## trigonal Ta$_5$W$_2$CN$_6$ [P3m1], tungsten-site titanium (TiW) (site 2 of 2), 25% Ti doping
DFT-LDA results
electronic DOS in a window of about ±0.4 eV centered on the Fermi energy: 0.306 states/eV per atom

## Nb6C5N [P-31m], neutral N-on-C antisite (site 3 of 3), 36-atom cell
MS2 results
electronic DOS in a window of about ±0.4 eV centered on the Fermi energy: 0.416 states/eV per atom

## Al3P2Sb [Imm2]
OFR2 results
remark: doubtful: it includes the strain energy of another functional's geometry
formation enthalpy: -0.5 eV per atom

## Ti5Ru6As [Immm]
HSE results
computed band-gap energy: 0.0 eV

## rhombohedral ordered K$_{0.5}$Na$_{0.5}$SnCl$_3$ [R3], neutral potassium antisite on the tin site (KSn) (6-fold site), simulation box of 30 atoms
HSE results
computed largest eigenvalue gap in the neighborhood of the Fermi level: 2.612 eV
computed ε(lowest unoccupied) − ε(highest occupied): 0.000 eV

## monoclinic CaCu$_4$In$_8$ [C2/m], neutral copper monovacancy (VCu), simulation box of 26 atoms
r²SCAN results
average outward displacement of the defect's nearest neighbors: -0.002 angstrom
largest host-atom relaxation distance: 0.206 angstrom

## monoclinic Ti$_2$Ru$_3$Ni$_2$Al$_3$ [C2/m], (1 1 0) face, thickness t = 8.0 Å
DFT-LDA results
remark: doubtful: it includes the strain energy of another functional's geometry
surface energy σ: 2.6 J/m^2

## tetragonal LaRhPdSi$_2$ [I$\bar{4}$m2], (1 0 0) face, thickness t = 6.2 Å
r²SCAN results
surface energy σ: 1.4 J/m^2

## trigonal YIrZn [P31m], zinc-site cadmium (CdZn), 1 in every 9 substituted
HSE results
electronic DOS in a window of about ±0.4 eV centered on the Fermi energy: 0.379 states/eV per atom

## hexagonal KHBr$_2$ [P6$_3$/mmc], (11$\bar{2}$0) face, thickness t = 5.1 Å
GGA-PBEsol results
computed smallest direct gap: 4.948 eV

## orthorhombic ordered Sc$_{0.75}$Al$_{0.25}$N [Pmmn], (0 1 0) face, thickness t = 11.1 Å
HSE results
ionization potential (IP): 4.3 eV

## Sc3TaNb2C6 [C2/m], (010) surface, 4.8 Å film
r²SCAN results
mean NN distance: 2.172 angstrom
film thickness (nucleus to nucleus): 3.139 angstrom
shortest interatomic distance: 2.129 angstrom

## tetragonal PtAl$_4$Si [P4/mmm], neutral platinum monovacancy (VPt), simulation box of 24 atoms
optB88-vdW results
electronic DOS in a window of about ±0.4 eV centered on the Fermi energy: 0.355 states/eV per atom

## Ir, (0001) film, about 13 Å thick, with Pt for the outermost Ir
HSE results
computed band-gap energy: 0.0 eV

## orthorhombic TlSbO$_4$ [Cmmm], (1 0 0) face, thickness t = 13.7 Å
DFT-LDA results
remark: doubtful: it includes the strain energy of another functional's geometry
surface energy σ: 1.8 J/m^2

## KMnF6 [R-3m]
GGA-PBEsol results
maximum site-projected spin moment: 1.866 μB

## SrMg$_6$La$_5$, (001) thin film, around 8 Å thick, {110} surface in the parent cubic setting, substitutional Lu on the outermost La sites
HISS results
computed band-gap energy: 0.0 eV

## wadsleyite (Mg$_2$SiO$_4$), silicon-site antimony (SbSi), 1 in every 4 substituted
HSE results
unit cell dimension a: 5.741 angstrom
unit-cell parameter b: 11.87 angstrom
c-axis lattice parameter: 8.340 angstrom
mean dopant-site bond length (CN = 4): 1.976 angstrom
ΔV$_{atom}$/V$_{atom}$: 5.656 %

## hexagonal W$_3$Se$_2$Te$_4$ [P$\bar{6}$m2], neutral tungsten monovacancy (VW) (next to 6 Te), simulation box of 36 atoms
vdW-DF3-opt2 results
computed ε(lowest unoccupied) − ε(highest occupied): 0.000 eV

## orthorhombic Ti$_2$FePtSb$_2$ [Fdd2], antimony-site arsenic (AsSb), 1 in every 8 substituted
r²SCAN results
unit cell dimension a: 8.523 angstrom
unit-cell parameter b: 8.528 angstrom
c-axis lattice parameter: 11.90 angstrom
mean dopant-site bond length (CN = 10): 2.785 angstrom
ΔV$_{atom}$/V$_{atom}$: -1.479 %

## Ca2LaRuO6 [R-3, #148], Ir incorporated on the Ru sublattice (Ir(Ru)), 1/4 substitution
GGA-PBEsol results
remark: doubtful: the moment doesn't fit the electron count, so bands are partly filled on this k-mesh
net magnetic moment of the simulation cell (spin only): 6.872 μB
maximum site-projected spin moment: 1.903 μB

## triclinic ordered WTe$_{1.5}$Se$_{1.5}$ [P$\bar{1}$]
HSE results
remark: doubtful: it includes the strain energy of another functional's geometry
mixing energy relative to WTe$_3$ and WSe$_3$ in the Cmcm structure: 18.34 meV/atom

## Sc3P2Bi [P63/mmc], Hf substituting for Sc (3-fold site), 1 in 18
optB86b-vdW results
electronic DOS in a window of about ±0.4 eV centered on the Fermi energy: 0.406 states/eV per atom

## monoclinic Nb$_6$Mo$_5$Al [C2/m], niobium-site titanium (TiNb) (next to 2 Al, 6 Mo and 6 Nb), 1 in every 12 substituted
GGA-PBEsol results
electronic DOS in a window of about ±0.4 eV centered on the Fermi energy: 0.675 states/eV per atom

## Ti2Co2Cu [P4/mbm], (100) surface, 13.3 Å film
r²SCAN+rVV10 results
E$_{vac}$ − E$_F$: 3.9 eV

## orthorhombic TaPt$_5$ [Cmmm]
GGA-PBEsol results
electronic DOS in a window of about ±0.2 eV centered on the Fermi energy: 0.730 states/eV per atom

## rhombohedral Ru$_2$Co$_5$ [R$\bar{3}$m]
GGA-PBEsol results
remark: without LO-TO splitting
highest Γ-point phonon frequency: 275 cm^-1

## tetragonal TiIr$_4$Al$_5$ [P4/mmm], (1 1 0) face, thickness t = 8.3 Å
GGA-PBEsol results
electronic DOS in a window of about ±0.2 eV centered on the Fermi energy: 0.511 states/eV per atom

## Pb3S2Se [Immm]
HSE results
computed band-gap energy: 0.8 eV

## tetragonal SmCrO$_4$ [I4$_1$/amd]
MACE-MPA-0 (machine-learned potential) results
average volume per atom: 14 A^3/atom
experimental value: volume 13.92 Å³/atom (diffraction)

## Sc5Ir4In [P4/mmm], (110) surface, 8.8 Å film
r²SCAN results
E$_{vac}$ − E$_F$: 4.0 eV

## cubic Cu$_2$P [Fm$\bar{3}$m]
r²SCAN results
average volume per atom: 13 A^3/atom